LaLuO2S in P3m1, -0.75% biaxial strain in the (0001) plane | GW (G0W0@PBE) (remark: doubtful) | calculated smallest direct gap: 3.956 eV
Ti2SiGe in Pmmm | DFT (PBEsol) | density of states within about 0.2 eV of the Fermi energy: 0.590 states/eV per atom
GeSi2O6 in C222, -1.5% biaxial strain in the (001) plane | DFT (PBEsol) | calculated VBM–CBM gap: 4.36 eV
Ga2AlInO6 in R3, -2% biaxial strain in the (0001) plane | PET-OMat-S (machine-learned potential) | atomic volume: 10.2 Å^3/atom
NaLaRu2O6 in Amm2, +1% biaxial strain in the (001) plane | DFT (PBE) | atomic volume: 12.1 Å^3/atom
zinc metasilicate ilmenite | PBE+D3(BJ) | ΔHf: -2.18 eV/atom; vs expt.: ZnSiO3 (phase not stated): formation enthalpy = -1262 kJ/mol
CsCl-type PdAl | DFT (r2SCAN) | density of states within about 0.2 eV of the Fermi energy: 0.301 states/eV per atom | Fermi velocity averaged over the Fermi surface: 10.94 10⁵ m/s | Hill shear modulus: 59.06 GPa | polycrystalline Young's modulus (Hill): 159.1 GPa | elastic constant C11: 213.0 GPa | elastic constant C12: 152.6 GPa
GaAl4As5 in I-4, on the lattice of GaAl4P5 | AM05 (remark: doubtful) | electron effective mass m*: 0.30 m0
Nb4CN3 in Cmmm, +3.38% shear strain between [001] and [010] | AM05 | density of states within about 0.2 eV of the Fermi energy: 0.403 states/eV per atom
GaAlO3 in Cm | PBE0@PBE | calculated VBM–CBM gap: 5.41 eV; vs expt.: GaAlO3 (alloy, R-3c): band gap = 6.45 eV (film, XPS energy-loss onset)
MnCoFe2 in C2/m, +1.12% shear strain between [100] and [010] | PET-OMat-S (machine-learned potential) | total energy per atom referenced to zero strain: 0.240 meV/atom | shear stress: 0.609 GPa
TaWN2 in Imm2 | DFT (r2SCAN) | atomic volume: 10.5 Å^3/atom
HfSnO4 in I4_1/a | DFT (PBE) | atomic volume: 11.6 Å^3/atom
LaNaTa2O7 in I-4m2 | DFT (PBEsol) (remark: doubtful) | lattice parameter c: 21.36 Å
Co4GeSn in P-6m2 | optB86b-vdW | density of states within about 0.2 eV of the Fermi energy: 1.408 states/eV per atom | spin polarisation near the Fermi level: -48.87 % | largest on-site spin moment: 0.810 Bohr magnetons
InAl3P2As2 in R3m | DFT (PBE) | calculated smallest direct gap: 1.779 eV
RuFeCSe, nanosheet | DFT (PBEsol) | total magnetic moment per atom: 0.32 μ_B/atom
MnPtTe2 in Imm2, +3.6% biaxial strain in the (001) plane, other dimensions held | DFT (PBEsol) | average nearest-neighbor distance: 2.789 Å | shortest Mn–X distance (X in the first shell): 2.750 Å | distance from manganese to the furthest atom in its first coordination sphere: 2.936 Å
K2Te3 (potassium tritelluride) in Pnma | DFT (PBEsol) | unit-cell edge length a: 16.08 Å | lattice constant b: 10.19 Å | lattice parameter c: 4.456 Å | calculated density: 4.194 g/cm³ | average nearest-neighbor distance: 3.108 Å; vs expt.: a = 15.938, b = 10.097, c = 4.686 Å (diffraction, on the paper's own axes)
SiGeC14 in Imm2, +3% biaxial strain in the (001) plane | DFT (PBE) | atomic volume: 7.5 Å^3/atom
WTaCo6 in P-6m2 | DFT (PBEsol) | total magnetic moment per atom: 0.00 μ_B/atom
W3Se5S, sheet | DFT (PBEsol) (remark: doubtful) | ionization potential (IP): 5.12 eV
L11 PtCu in R-3m | DFT (PBEsol) | atomic volume: 13.5 Å^3/atom
Li6BSi2 in P-62m | PET-OMat-S (machine-learned potential) (remark: without LO-TO splitting) | highest phonon wavenumber at q = 0 (without LO–TO splitting): 472 1/cm